Simulation summary

1. Cr1 O2 Pt1 [C2/m]: DFT-PBEsol (remark: doubtful: the average over energy may be far from the value at the Fermi level itself, and can even change the other way) DOS within ~0.4 eV of E_F 0.177 states/eV per atom
2. Al3 As1 N1 P1 [P3m1], biaxial ε_∥ = -2.4%, (0001) plane: DFT (LDA) strain energy E_s 11.09 meV/atom, avg. in-plane stress (+ = tension) -4.388 GPa
3. O6 Os1 Sr2 Zr1 [P4/mmm]: DFT-PBEsol formation energy from the elements -2.56 eV atom⁻¹
4. zinc-blende copper(I) chloride [F-43m]: GFN1-xTB (tight binding) calculated lowest direct bandgap 1.755 eV; vs lab value: band gap = 3.4 eV (direct)
5. Ge3 Si2 Sn1 [P3m1], biaxial ε_∥ = +3%, (0001) plane: DFT-PBEsol out-of-plane strain normal to (0001) -1.184 %
6. CuInP2Se6 [P-31c], +1.5% biaxial strain in the (0001) plane: r2SCAN0 (remark: doubtful: the step to a band edge, which was taken from another method's bands, may not hold here) calculated lowest direct bandgap 2.033 eV
7. orthorhombic lead chloride, -0.8% strain applied along the [100] axis: DFT-PBEsol strain energy E_s 0.159 meV/atom, uniaxial stress (tension positive) -0.248 GPa
8. kalsilite (KAlSiO4) [P63]: DFT-PBEsol effective mass of electrons 0.48 mₑ
9. Ga5 Y1 [P6/mmm]: MACE-MPA-0 (machine-learned potential) (remark: without LO-TO splitting) highest Γ-point phonon frequency 200 cm^-1
10. ordered Sn0.25Ge0.75O2 [P2], -2% strain applied along the [001] axis: DFT-r2SCAN effective mass of electrons 0.23 mₑ
11. ordered Mg0.75Hg0.25O [Cmmm], biaxial ε_∥ = -2.25%, (100) plane: DFT-PBE (remark: without LO-TO splitting) highest Γ-point phonon frequency 572 cm^-1
12. Mo2 S5 Se3 W2, nanosheet: HSE06@PBE (remark: doubtful) ionization potential (IP) 5.46 eV
13. WTe2 (tungsten ditelluride), nanosheet: DFT-HSE06 ionization potential (IP) 4.98 eV
14. Cu2O (cuprous oxide) [Pn-3m], biaxial ε_∥ = -1.5%, (001) plane: DFT-PBEsol strain energy E_s 0.840 meV/atom, avg. in-plane stress (+ = tension) -0.646 GPa
15. Au1 Cu1 Pd2 Sn2 [P-3m1], pressure: 5 GPa: DFT-r2SCAN relative volume variation -3.502 %
16. Hf1 O9 Pb3 Ti2 [Pm]: DFT-PBE (remark: doubtful) directional harmonic mean hole mass ⟨1/m_h*⟩⁻¹ 0.543 mₑ
17. Cd2HgSeTe2 [P3m1], +0.75% biaxial strain in the (0001) plane: PBEsol0 calculated bandgap 0.94 eV
18. Co1 Ni1 Ru2 Si8 [R3m], pressure: 12 GPa: DFT-PBEsol calculated bandgap 0.00 eV
19. Al1 Br6 Cr1, nanosheet: DFT-PBE ionization potential (IP) 6.53 eV
20. Ga2 O6 Sr1 Ti1 [R32]: DFT-PBEsol effective mass of electrons 1.10 mₑ
21. Ca1 Cd1 Te3 Zn1 [P3m1]: RPBE+D3 calculated lowest direct bandgap 0.980 eV
22. zinc blende ZnS [F-43m]: DFT (LDA) volume 18.7 Å³/atom; vs lab value: volume = 19.78 Å³/atom (diffraction)
23. Al1 As2 Ga2 Sb1 [P3m1]: PET-MAD-S 1.6 (machine-learned potential) C44 32.24 GPa, Poisson's ratio (Voigt–Reuss–Hill average) 0.249, Vickers hardness H_V from an empirical formula 5.437 GPa, longitudinal acoustic velocity (polycrystalline average) 4.701 km s⁻¹, shear sound speed (polycrystalline) 2.716 km s⁻¹, Debye temperature from elastic wave velocities 307.7 K
24. Ga1 In3 Se2 Te2 [C2], -2.4% strain applied along the [001] axis: DFT-r2SCAN calculated bandgap 0.50 eV
25. O6 Sn1 W1 Yb1 [P4mm], pressure: 6 GPa: DFT-PBEsol DOS within ~0.2 eV of E_F 0.694 states/eV per atom
26. Hf4ZrS10, sheet, +3% uniaxial strain in its plane, at right angles to a shortest lattice vector: HSE06@PBE electron affinity 4.72 eV
27. Pt (platinum) [Fm-3m]: DFT-PBE DOS within ~0.2 eV of E_F 1.887 states/eV per atom, mean magnitude of the group velocity on the Fermi surface 4.082 10⁵ m/s, VRH shear modulus G 60.37 GPa, VRH Young's modulus 167.7 GPa, C11 313.0 GPa, C12 220.0 GPa; vs lab value: shear modulus = 61 GPa (polycrystal, 291 K, pure, cast), Young's modulus = 170 GPa (fcc, 293 K), C11 = 346.7 GPa (cubic, single crystal), C12 = 250.7 GPa (fcc, 298 K)
28. Tb1 Te2 [P4/nmm], biaxial ε_∥ = +0.75%, (001) plane: SevenNet-0 (machine-learned potential) strain energy E_s 0.678 meV/atom, avg. in-plane stress (+ = tension) 0.480 GPa
29. ordered NiGe0.125Si0.875 [Cm]: AM05 DOS within ~0.4 eV of E_F 0.291 states/eV per atom
30. ordered Cs0.5Na0.5F [R-3m]: GW (G₀W₀@PBE) calculated lowest direct bandgap 8.623 eV
31. TiMg [Pm-3m]: DFT-PBE formation energy from the elements 0.26 eV atom⁻¹
32. F2 I2 Li1 Y1 [R3m]: r2SCAN+rVV10+SOC directional harmonic mean hole mass ⟨1/m_h*⟩⁻¹ 0.704 mₑ